Calculated properties

Formula & Space group & Case & Method & Result & measured \\
\hline
tetragonal LuNiPtSi$_{2}$ & No. 107 & - & GGA-PBE & calculated band gap 0.0 eV & - \\
monoclinic CN$_{3}$Ti$_{4}$ & No. 12 & +2.4% biaxial (001) strain at constant perpendicular cell length & r²SCAN & DOS within ~0.2 eV of E$_{F}$ 0.373 states/eV per atom & - \\
orthorhombic NbO$_{8}$TiV$_{2}$ & No. 65 & (100) plane strained biaxially by +1.2% & r²SCAN & calculated band gap 0.0 eV & - \\
trigonal CdTe$_{2}$Zn & No. 156 & (0001) plane strained biaxially by +1.5% & WC & m$_{h}$* (harmonic average over directions) 0.139 m₀ & - \\
monoclinic Ge$_{7}$Sn & No. 8 & - & GGA-PBEsol & volume per atom 24 Å³/atom & - \\
rhombohedral AsGa$_{4}$InP$_{4}$ & No. 160 & - & PET-MAD-S 1.6 (machine-learned potential) & enthalpy of formation -0.5 eV/atom & - \\
rhombohedral titanium ditelluride & No. 160 & - & rev-vdW-DF2 & mean Fermi velocity ⟨v$_{F}$⟩ 2.473 10⁵ m/s & - \\
cubic CdLa$_{2}$S$_{4}$ & No. 227 & - & HSE & calculated smallest valence-to-conduction band gap at the same k-point 2.026 eV & CdLa2S4 (Th3P4 type, I-43d): optical gap 2.6 eV (approximate, optical absorption) \\
cubic GePb & No. 216 & - & GGA-PBEsol & calculated band gap 0.0 eV & - \\
rutile SnO2 & P42/mnm & +0.75% uniaxial strain along [001] & GGA-PBE & volume per atom 13 Å³/atom & unstrained SnO2 (P42/mnm): volume 11.91 Å³/atom (diffraction) \\
matlockite-type BaClF & - & pressurized to 0.5 GPa & HSE06@PBE & calculated band gap 6.9 eV & - \\
rhombohedral magnesium silicon arsenide & No. 166 & - & MACE-MPA-0 (machine-learned potential) & volume per atom 19 Å³/atom & - \\